Computed values

With HSE06+D3, we obtain for rhombohedral bismuth bromide (space group R-3) a magnetic moment per atom of 0.0 μB/atom.
With r2SCAN+rVV10, we obtain for rhombohedral Na₂Cu₂S₂Br (space group R-3m) a width of the transparency window above the lowest plasmon of 0.43 eV, a width of the photon-energy range with indefinite permittivity of 0.52 eV, a chroma in the L*a*b* color space of 6, a CIE L* of 37, a CIE a* of 5 and a b* (yellowness/blueness) of -4.
With phonons alone in r2SCAN, at 300 K, we obtain for tetragonal Sr₂RhH₄ (space group I4/mmm) an electron MFP at 300 K from r²SCAN of 11.2 nm.
With r²SCAN, we obtain for tetragonal Os₂Al₂Si (space group I4/mmm) a magnetic moment per atom of 0.0 μB/atom.
Calculations on rhombohedral MoZn₉ (space group R-3m) with a learned potential, Reuss's bound at 300 K, on a structure that the potential relaxed and DFT didn't yield a K_R (300 K, MLIP) of 92.5 GPa.
Calculations on monoclinic KMg₄(BO₃)₃ (space group P2/c) with HSE06 yield a calculated bandgap of 5.2 eV.
With AMSET (r2SCAN's bands fitted to HSE06's, with spin-orbit coupling), we obtain for orthorhombic Li₆BeO₄ (space group Pban) (temperature: 300, bands: hse06, carriers: holes, doping: 19) a Seebeck coefficient calculated with AMSET at 300 K and a hole concentration of 10¹⁹ cm⁻³ of 405 μV K⁻¹, a maximum p-type power factor at 300 K from AMSET of 14.5 μW/(cm K²) and a maximum p-type thermoelectric figure of merit at 300 K (assumed κ_L) of 0.26.
Calculations on tetragonal erbium tantalate (space group I4₁/amd) with PBEsol, at 300 K with vibrations yield a PBEsol volume at 300 K including vibrational effects of 14.21 Å³/atom. As measured, ErTaO4 (P2/c) has a volume of 12.17 Å³/atom (diffraction).
Calculations on monoclinic K₃TlAl₄Te₈ (space group Cc) with HSE06 yield a calculated direct gap E_g^dir of 2.59 eV and a calculated band gap including spin-orbit coupling of 2.49 eV.
With r2SCAN+rVV10, we obtain for orthorhombic RuBr₂F (space group Immm) a mass per unit volume of 5.37 g cm⁻³, an energy above the lowest-energy combination of other phases of 37 meV per atom, an atomisation energy per atom of 3.49 eV atom⁻¹ and a DOS(E_F) of 0.58 per eV per atom.
With r2SCAN+rVV10, we obtain for monoclinic sodium stannite (space group P2₁/c) a mass per unit volume of 3.85 g cm⁻³, an energy above the lowest-energy combination of other phases of 161 meV per atom and an atomisation energy per atom of 3.77 eV atom⁻¹.
Calculations on tetragonal europium ditelluride (space group I4/mmm) with r2SCAN+rVV10 yield a mass per unit volume of 7.25 g cm⁻³, an energy above the lowest-energy combination of other phases of 12 meV per atom, an atomisation energy per atom of 3.80 eV atom⁻¹ and a DOS(E_F) of 0.97 per eV per atom.
Calculations on LiSrPt (space group Pnma) with r²SCAN yield a formation energy of -0.6 eV atom⁻¹.
Calculations on Nb2O5 (space group P2/m) with HSE06 yield a calculated bandgap of 3.2 eV. When Nb2O5 (amorphous) is measured, the band gap is 3.4 eV.
With r²SCAN, we obtain for tetragonal rubidium tetrafluoroborate (space group I4₁/amd) a mass per unit volume of 3.22 g cm⁻³, an energy above the lowest-energy combination of other phases of -295 meV per atom and an atomisation energy per atom of 4.99 eV atom⁻¹.
Calculations on rhombohedral SrHgO₂ (space group R-3m) with r2SCAN, quasi-harmonic to first order yield a r²SCAN orientation-averaged coefficient of linear thermal expansion at 300 K of 8.0 ppm/K, a mean α_L (r²SCAN, 300–1000 K) of 9.0 ppm/K, an average Grüneisen parameter at 300 K (r2SCAN) of 0.76 and an isochoric temperature derivative of pressure at 300 K from r2SCAN of 1.32 MPa/K.